Calculated properties

Q: What does GGA-PBEsol give for tetragonal MnZn3Se4 (space group P-42m)?
A: The magnetic moment is 0.00 μB/atom.

Q: What does GGA-PBEsol give for monoclinic Zr2CuPdAl2 (space group C2/m) (remark: doubtful: two programs disagree under PBEsol)?
A: The magnetic moment is 0.14 μB/atom.

Task: estimate the M06 result for cubic Rb2VMnF6 (space group Fm-3m).
Answer: magnetic moment 0.20 μB/atom

Q: What does MN15-L give for α-O (P = 6 GPa)?
A: The magnetic moment is 1.00 μB/atom.

Task: estimate the TPSS result for tetragonal PdNiCuSi (space group I-4m2) (in the unit cell of PdNiCuGa).
Answer: magnetic moment 0.00 μB/atom

Task: estimate the LDA result for cubic ScMn5 (space group F-43m) (remark: not the ground state).
Answer: magnetic moment 0.00 μB/atom

Q: What does WC give for orthorhombic SmNi2P2 (space group Fmmm)?
A: The magnetic moment is 0.00 μB/atom.

Q: What does HSE give for tetragonal MnFe2Co3 (space group P4/mmm) (under biaxial strain of +2.4% in the (110) plane, other dimensions fixed)?
A: The magnetic moment is 2.42 μB/atom.

Task: estimate the SOGGA result for orthorhombic TiZnNi6 (space group Cmmm) (in the unit cell of ZrTiNi6).
Answer: magnetic moment 0.10 μB/atom

Q: What does PBE0 give for monoclinic Cu2NiSiO4 (space group P2/m) (uniaxially strained by +1.6% along [001])?
A: The magnetic moment is 0.25 μB/atom.

Task: estimate the HSE result for rhombohedral LaMnCo2 (space group R-3m) (remark: doubtful: it relaxed to a cell whose proportions differ from the given one's by over 8%).
Answer: magnetic moment 1.85 μB/atom

Q: What does WC give for trigonal Ru7Al2 (space group P-3m1)?
A: The magnetic moment is 0.17 μB/atom.

Q: What does OFR2 give for cubic BaFeO3 (space group Pm-3m) (P = 1.5 GPa)?
A: The magnetic moment is 0.70 μB/atom.
In experiments on BaFeO3 (cubic perovskite, Pm-3m) at ambient pressure, the saturation moment per atom is 0.7 μB (powder, in a saturating field, magnetisation).

Q: What does GGA-PBEsol give for tetragonal MnCo2Al3 (space group P4/mmm)?
A: The magnetic moment is 0.30 μB/atom.

Task: estimate the optPBE-vdW result for orthorhombic Rh3NiGa2 (space group Cmmm).
Answer: magnetic moment 0.18 μB/atom

Q: What does HISS give for trigonal HfV2S2Se4 (space group P3m1)?
A: The magnetic moment is 0.24 μB/atom.